DFT results

In the lab, Zn (P63/mmc) shows a highest zone-centre phonon of 4.57 THz (hcp, 80 K, Γ3+ mode). With PET-OMat-S (machine-learned potential), we obtain for hcp zinc metal (P6_3/mmc) (remark: without LO-TO splitting) a highest-frequency Γ mode without LO–TO splitting of 169 cm-1.
Calculations on Pt2LaZn (P4/mmm) with PET-OMat-S (machine-learned potential) (remark: without LO-TO splitting) yield a highest-frequency Γ mode without LO–TO splitting of 158 cm-1.
With PET-OMat-S (machine-learned potential), we obtain for an isolated sheet of Sc2SeTe2 (remark: without LO-TO splitting) a highest-frequency Γ mode without LO–TO splitting of 250 cm-1.
With PET-OMat-S (machine-learned potential), we obtain for In4Ga3BN8 (Pm) (remark: without LO-TO splitting) a highest-frequency Γ mode without LO–TO splitting of 944 cm-1.
With PBEsol, we obtain for sodium bismuth disulfide (NaBiS2) (R-3m) (+1.6% biaxial strain in the (0001) plane, other dimensions held) (remark: without LO-TO splitting) a highest-frequency Γ mode without LO–TO splitting of 244 cm-1.
Calculations on L10 AuAg (-3% uniaxial strain along [100]) with PBE+D3(BJ) (remark: without LO-TO splitting) yield a highest-frequency Γ mode without LO–TO splitting of 171 cm-1.
As measured, unstrained PbTiO3 (tetragonal, P4mm) has a highest zone-centre phonon of 794 cm⁻¹ (single crystal, A1(LO3) mode, Raman). Calculations on tetragonal lead(II) titanate (+2.4% biaxial strain in the (100) plane, other dimensions held) with PBE (remark: without LO-TO splitting) yield a highest-frequency Γ mode without LO–TO splitting of 771 cm-1.
Calculations on Ge2ZrNbO6 (P4/mmm) with SevenNet-l3i5 (machine-learned potential) (remark: without LO-TO splitting) yield a highest-frequency Γ mode without LO–TO splitting of 742 cm-1.
With PBE, we obtain for PbHgSSe (R3m) (remark: without LO-TO splitting) a highest-frequency Γ mode without LO–TO splitting of 180 cm-1.
Measurements on SiC (3C (zinc blende), F-43m) find a highest zone-centre phonon of 797.5 cm⁻¹ (292 K, FTIR reflectance). Calculations on 6H-carborundum with PBE (remark: without LO-TO splitting) yield a highest-frequency Γ mode without LO–TO splitting of 921 cm-1.
Calculations on Pb2SSe (P4/mmm) (+2% uniaxial strain along [001]) with TPSS (remark: without LO-TO splitting) yield a highest-frequency Γ mode without LO–TO splitting of 87 cm-1.
With MACE-MPA-0 (machine-learned potential), we obtain for GaAlO3 (R3c) (remark: without LO-TO splitting) a highest-frequency Γ mode without LO–TO splitting of 687 cm-1.